First-principles data

1. HfTaC2 (P2/m), +2.4% uniaxial strain along [100]: GGA-PBE longest Hf–X distance (X = first-shell neighbor) 2.342 Å, mean strain normal to the load axis -0.514 %
2. In3GaSe2S2 (P3m1): PBE+D3 (remark: doubtful: it includes the strain energy of another functional's geometry) ΔE_f -0.57 eV/atom
3. PbGeC2 (P-4m2), -1% uniaxial strain along [110]: GGA-PBE V/N 15.5 Å³ per atom
4. intermetallic Au₃In₂Ag (C2/m): PET-OMAD-S (machine-learned potential) (remark: doubtful: it relaxed to a cell whose proportions differ from the given one's by over 8%) lowest ω_opt(Γ) (< 0 if imaginary) -33.95 1/cm
5. intermetallic CuAl (P-6m2): rVV10 (remark: without LO-TO splitting) top zone-centre optical mode 308 1/cm
6. intermetallic AlPt (R-3m), on the lattice of NiPt: GGA-PBEsol average nearest-neighbor distance ⟨d_NN⟩ 2.604 Å, mean Al-site bond distance (CN = 12) 2.642 Å
7. gallium antimonide (GaSb): GGA-PBEsol (remark: doubtful: differences from other cells or methods may come from unequal k-meshes, smearings or other settings) bulk modulus 51 GPa; vs measured: bulk modulus 56.2 GPa (300 K, from elastic constants)
8. gold sodium telluride (AuNaTe₄) (P2/c), at 2 GPa: GGA-PBE (remark: doubtful: the gap is so narrow that the bands may be inverted) electron effective mass 0.25 m_e
9. Fe2O3 (R-3c), +1.5% biaxial strain in the (10-10) plane, other dimensions held: rigid-ion Morse (force field) strain-induced change in total energy 6.784 meV/atom, avg. in-plane stress (+ = tension) 7.369 GPa
10. Nb₂WCN₂ (Cm): GGA-PBE theoretical density 10.46 g/cm³, average nearest-neighbor distance ⟨d_NN⟩ 2.206 Å, cell length a 10.23 Å, b lattice parameter 5.738 Å, unit-cell parameter c 5.113 Å, lattice parameter β (conventional cell) 120.0 deg
11. ordered W₀.₅Mo₀.₅O₃ (P4mm), -1.5% biaxial strain in the (001) plane: GGA-PBE computed E_g (direct) 0.165 eV
12. CuGeO₂ (Cmc2₁): GGA-PBE longest Cu–X distance (X = first-shell neighbor) 2.025 Å
13. sodium arsenide (NaAs) (P2₁2₁2₁), at 4 GPa: PBE0@PBE (remark: doubtful: the cell may not be fully relaxed) computed E_g (direct) 1.858 eV
14. ordered AlP₀.₅As₀.₅ (R3m), at 2 GPa: PET-MAD-S 1.6 (machine-learned potential) V/N 21.1 Å³ per atom
15. strontium rhenium oxide (SrReO₃) (P6₃mc): MACE-MPA-0 (machine-learned potential) (remark: doubtful: it relaxed to a cell whose proportions differ from the given one's by over 8%) lowest ω_opt(Γ) (< 0 if imaginary) -141.0 1/cm
16. barium strontium niobium oxide (BaSrNb₂O₆) (Fm-3m): HSE03 computed VBM–CBM gap 0.00 eV
17. GeSi₂N₄ (Cc), -2.25% biaxial strain in the (001) plane: PET-OMat-S (machine-learned potential) strain-induced change in total energy 16.50 meV/atom, avg. in-plane stress (+ = tension) -11.67 GPa
18. antifluorite Li₂Te (Fm-3m), at 2 GPa: TASK computed VBM–CBM gap 3.89 eV
19. ordered Zr₀.₅Ti₀.₅O₂ (Pmn2₁): GGA-PBE computed VBM–CBM gap 3.21 eV; vs measured: Zr0.5Ti0.5O2 (alloy, Pbcn): band gap 3.65 eV (diffuse reflectance at room temperature)
20. hafnium tantalum silicide (HfTa₃Si₄) (Pm): GGA-PBE density of electronic states g(E) within roughly 0.2 eV on either side of the Fermi level 0.500 states/eV per atom
21. CuZnO2 (P3m1): optB86b-vdW (remark: doubtful: it includes the strain energy of another functional's geometry) ΔE_f -1.04 eV/atom
22. ordered SnS₀.₅Te₀.₅ (Cm), -3% uniaxial strain along [100]: r²SCAN V/N 28.6 Å³ per atom
23. oldhamite (CaS), +1.5% biaxial strain in the (001) plane: PBE+D3 harmonic mean of the directional hole effective masses 0.503 m_e, strain-induced change in total energy 4.406 meV/atom, avg. in-plane stress (+ = tension) 1.972 GPa
24. WNbS₂Te₂ (P-6m2): LDA density of electronic states g(E) within roughly 0.2 eV on either side of the Fermi level 0.659 states/eV per atom